{"formula": "rock-salt TiC", "sg": "Fm-3m", "xc": "r2SCAN", "volumetric mass density [g cm⁻³]": 4.889, "mean nearest-neighbour (NN) spacing [Å]": 2.167, "unit cell dimension a [Å]": 4.333, "average nearest-neighbor distance at the 6-coordinate Ti site [Å]": 2.167, "measured": "density = 4.92 g/cm³ (298 K), a = 4.327 Å (fcc, X-ray diffraction)"}
{"formula": "GaAlPN", "sg": "#25", "xc": "PBEsol", "volumetric mass density [g cm⁻³]": 3.903, "mean nearest-neighbour (NN) spacing [Å]": 2.063, "unit cell dimension a [Å]": 3.488, "lattice constant b [Å]": 3.530, "unit-cell edge length c [Å]": 4.895, "average nearest-neighbor distance at the 4-coordinate N site [Å]": 2.011}
{"formula": "TiHfSi4", "sg": "#22", "xc": "PBEsol", "volumetric mass density [g cm⁻³]": 6.317, "mean nearest-neighbour (NN) spacing [Å]": 2.577, "unit cell dimension a [Å]": 4.889, "lattice constant b [Å]": 8.369, "unit-cell edge length c [Å]": 8.704, "average nearest-neighbor distance at the 10-coordinate Hf site [Å]": 2.729}
{"formula": "AlGa3Sb4", "sg": "#215", "case": "ε_biax = -1.2% in the (110) plane", "xc": "PBE", "volumetric mass density [g cm⁻³]": 5.081, "mean nearest-neighbour (NN) spacing [Å]": 2.670, "shortest bond length from Sb to its first coordination sphere [Å]": 2.669, "longest center-to-vertex distance in the Sb coordination polyhedron [Å]": 2.687, "lattice strain perpendicular to the (110) planes [%]": 0.729}
{"formula": "GdAg2Si2", "sg": "#139", "xc": "PBEsol", "volumetric mass density [g cm⁻³]": 7.905, "mean nearest-neighbour (NN) spacing [Å]": 2.564, "unit cell dimension a [Å]": 4.123, "unit-cell edge length c [Å]": 10.61, "average nearest-neighbor distance at the 16-coordinate Gd site [Å]": 3.245, "measured": "a = 4.151, c = 10.709 Å (diffraction)"}
{"formula": "IrNi3Si4", "sg": "#6", "xc": "PBE", "volumetric mass density [g cm⁻³]": 7.741, "mean nearest-neighbour (NN) spacing [Å]": 2.323, "unit cell dimension a [Å]": 5.246, "lattice constant b [Å]": 3.375, "unit-cell edge length c [Å]": 5.824, "angle β between the conventional lattice vectors a and c [degrees]": 90.02}
{"formula": "Ge2Si", "sg": "#139", "xc": "PBE", "volumetric mass density [g cm⁻³]": 5.138, "mean nearest-neighbour (NN) spacing [Å]": 2.724, "unit cell dimension a [Å]": 3.255, "unit-cell edge length c [Å]": 10.58, "shortest Si–X distance (X any atom) [Å]": 2.724}
{"formula": "yttrium orthoscandate", "sg": "#221", "xc": "PBE", "volumetric mass density [g cm⁻³]": 4.656, "mean nearest-neighbour (NN) spacing [Å]": 2.175, "unit cell dimension a [Å]": 4.018, "shortest Sc–X distance (X any atom) [Å]": 2.009, "measured": "YScO3 (perovskite, Pnma): density = 4.931 g/cm³ (from unit-cell volume)"}
{"formula": "Pb2NbSnO6", "sg": "#123", "xc": "PBE", "volumetric mass density [g cm⁻³]": 8.485, "mean nearest-neighbour (NN) spacing [Å]": 2.206, "unit cell dimension a [Å]": 4.132, "unit-cell edge length c [Å]": 8.276, "average nearest-neighbor distance at the 6-coordinate Nb site [Å]": 2.037}
{"formula": "In3AlAs4", "sg": "#6", "xc": "PBE", "volumetric mass density [g cm⁻³]": 4.977, "mean nearest-neighbour (NN) spacing [Å]": 2.581}
{"formula": "Nd2FeO4", "sg": "#139", "xc": "PBE", "volumetric mass density [g cm⁻³]": 7.472, "mean nearest-neighbour (NN) spacing [Å]": 2.117, "unit cell dimension a [Å]": 3.767, "unit-cell edge length c [Å]": 12.79, "average nearest-neighbor distance at the 4-coordinate Fe site [Å]": 1.884}
{"formula": "TaNbC2", "sg": "P4/mmm", "xc": "r2SCAN", "volumetric mass density [g cm⁻³]": 11.05, "mean nearest-neighbour (NN) spacing [Å]": 2.235, "unit cell dimension a [Å]": 3.165, "unit-cell edge length c [Å]": 4.469, "average nearest-neighbor distance at the 6-coordinate C site [Å]": 2.237}